Computed values

With DFT-PBEsol, we obtain for the (010) surface of CrTiZrN3 [Imm2] (8.8 Å film) a work function φ of 2.96 eV.

Calculations on the (010) surface of GeSc2Se2Te2 [Imm2] (5.7 Å film) with DFT-PBE yield a calculated band gap of 0.77 eV.

Calculations on a neutral Sn antisite on the Se site in trigonal Sn2GeSeTe2 [P3m1] (supercell size: 24 atoms, reference: pure elements) with MACE-MPA-0 (machine-learned potential) yield a formation energy of 1.24 eV.

With DFT-PBEsol, we obtain for the (100) surface of tetragonal Al3Sn [I4/mmm] (6.4 Å slab) a work function φ of 4.27 eV.

Calculations on orthorhombic chromium sulfide bromide [Pmmn] with rev-vdW-DF2 yield a largest atomic spin magnetic moment of 2.885 Bohr magnetons. As measured, it has an ordered moment of 3.09 μB (orthorhombic FeOCl-type, for Cr, 1.8 K, neutron powder diffraction).

With DFT (r2SCAN), we obtain for a neutral Cu vacancy in monoclinic Ti2W2Cu [Cm] (25 atoms per supercell) a density of states N(E) averaged over approximately EF ± 0.4 eV of 0.906 states/eV per atom.

Calculations on the (100) surface of t-hafnium oxide (5.4 Å slab) with AM05 (remark: doubtful: it includes the strain energy of another functional's geometry) yield a γ_surf of 1.86 J/m2.

With DFT-PBE, we obtain for a free-standing 2D crystal of ZrTiSn2S8 an enthalpy of formation of -0.83 eV atom⁻¹.